CaCdGe (P-62m): theory against experiment

Lattice constant a. Experiment gives 7.306 Å (hexagonal P-62m, powder XRD). Calculations give 7.215 Å with DFT-PBEsol, 7.14 Å with DFT (LDA) and 7.316 Å with DFT-r2SCAN.

Lattice constant c. In the lab it is 4.479 Å (hexagonal P-62m, powder XRD). Calculations give 4.419 Å with DFT-PBEsol, 4.373 Å with DFT (LDA) and 4.475 Å with DFT-r2SCAN.